Calculated properties

Calculations on BaCaCuGe [R3m] with SOGGA11 yield a D(E) averaged from about 0.2 eV below to about 0.2 eV above EF of 0.819 states/eV per atom and a ⟨vF⟩ of 2.600 10⁵ m/s.

Calculations on rhombohedral MoTa4 [#166] with r²SCAN+rVV10 yield a D(E) averaged from about 0.2 eV below to about 0.2 eV above EF of 1.028 states/eV per atom.

Calculations on monoclinic Cu2Co3Fe [#10] with PBEsol yield a D(E) averaged from about 0.2 eV below to about 0.2 eV above EF of 1.023 states/eV per atom, a spin polarization near EF of -64.34 %, a Hill shear modulus of 75.16 GPa, a Hill-averaged Young's modulus of 200.6 GPa, a largest atomic spin magnetic moment of 2.443 μB and a ν_VRH of 0.335.

With HSE06, we obtain for VTiSi2C4 [P3m1] (on the lattice of WTiSi2C4) a D(E) averaged from about 0.2 eV below to about 0.2 eV above EF of 0.165 states/eV per atom.

With HISS, we obtain for tetragonal GaSr5 [#123] (on the lattice of Ca5Ga) a D(E) averaged from about 0.2 eV below to about 0.2 eV above EF of 0.606 states/eV per atom.

With MS1, we obtain for orthorhombic Cu2Ru [#71] (on the lattice of AgCu2) a D(E) averaged from about 0.2 eV below to about 0.2 eV above EF of 1.105 states/eV per atom and a ⟨vF⟩ of 2.869 10⁵ m/s.

Calculations on hexagonal NiVSi [#194] with LDA yield a D(E) averaged from about 0.2 eV below to about 0.2 eV above EF of 0.907 states/eV per atom.

Calculations on tetragonal BiY2O2 [#139] with optB88-vdW yield a D(E) averaged from about 0.2 eV below to about 0.2 eV above EF of 0.128 states/eV per atom.

Calculations on YCo4Ga [F-43m] (-2% uniaxial strain along [001]) with SCAN yield a D(E) averaged from about 0.2 eV below to about 0.2 eV above EF of 0.917 states/eV per atom, a spin polarization near EF of -43.03 % and a largest atomic spin magnetic moment of 1.715 μB. As measured, unstrained YCo4Ga (alloy, P6/mmm) has an ordered moment of 1.6 μB (for Co, 2 K, powder neutron diffraction).

Calculations on Sc2HfN2 [R-3m] with LDA yield a D(E) averaged from about 0.2 eV below to about 0.2 eV above EF of 0.445 states/eV per atom.

Calculations on hexagonal Ag5Sr [#191] with SCAN+rVV10 yield a D(E) averaged from about 0.2 eV below to about 0.2 eV above EF of 0.391 states/eV per atom.

With HISS+SOC, we obtain for orthorhombic CuTi2B2 [#65] a D(E) averaged from about 0.2 eV below to about 0.2 eV above EF of 0.262 states/eV per atom.

Calculations on tetragonal AgVZr [#129] with rev-vdW-DF2 yield a D(E) averaged from about 0.2 eV below to about 0.2 eV above EF of 0.861 states/eV per atom.

Calculations on orthorhombic Au2Nb5Ta3 [#38] (at 8 GPa) with N12 yield a D(E) averaged from about 0.2 eV below to about 0.2 eV above EF of 0.856 states/eV per atom.

Calculations on monoclinic GaAg3Ca2 [#8] with HSE06 yield a D(E) averaged from about 0.2 eV below to about 0.2 eV above EF of 0.451 states/eV per atom.

Calculations on PrAuPb [P63mc] with optPBE-vdW yield a D(E) averaged from about 0.2 eV below to about 0.2 eV above EF of 1.937 states/eV per atom, a spin polarization near EF of 87.68 % and a largest atomic spin magnetic moment of 2.083 μB.